Simulation summary

With SCAN, we obtain for B3 Ga2 In1 N6 in P-62m (remark: doubtful) a hole mass (harmonic mean over directions) of 0.434 m_e.

With r2SCAN, we obtain for NbSn2 in I4/mcm a volume of 22.5 Å³/atom. In the lab, NbSn2 (Fddd) shows a volume of 22.12 Å³/atom (diffraction).

Calculations on Zr4NbGa3 in I4/mmm with SCAN yield a calculated band gap of 0.00 eV.

Calculations on Hg1 O3 Zn2 in C2/m with optB88-vdW yield a density of states within about 0.4 eV of the Fermi level of 0.164 states/eV per atom.

With r²SCAN+D3(BJ), we obtain for argon (Ar) in Fm-3m (at 4 GPa) a volume of 25.9 Å³/atom.

With r2SCAN, we obtain for Al1 Pt2 in Pmma ((100) biaxial strain, ε = -3%) a lattice constant a of 16.92 Å, a lattice constant b of 3.807 Å, a lattice constant c of 5.299 Å, a density of 16.24 g/cm³, a mean distance to the nearest neighbour of 2.555 Å and a shortest distance from Al to its first shell of neighbours of 2.478 Å. As measured, Al1 Pt2 (Pmma) has a = 16.297, b = 3.921, c = 5.439 Å (on the paper's own axes).

With DD-r²SCANH, we obtain for carbonyl sulfide (COS) in R3m (at 3 GPa) a calculated band gap of 7.33 eV.

With HSE06, we obtain for Ba2ZrS2Te2 in I4/mmm (-3% uniaxial strain along [001]) a mean transverse strain of 0.424 %.

With r²SCAN+rVV10, we obtain for Nb1 Ta6 W5 in Immm a calculated band gap of 0.00 eV.

Calculations on C2 Pt1 Tb1 in Amm2 (uniaxial [100] strain of +2%) with PBEsol yield a volume of 13.8 Å³/atom.

Calculations on Ni3PdInBi in P-6m2 with LDA yield a volume of 14.8 Å³/atom.

Calculations on strontium orthoplumbate (Sr2PbO4) in Cmce with SevenNet-0 (machine-learned potential) yield a highest zone-centre vibration of the computed cell of 587.2 cm⁻¹.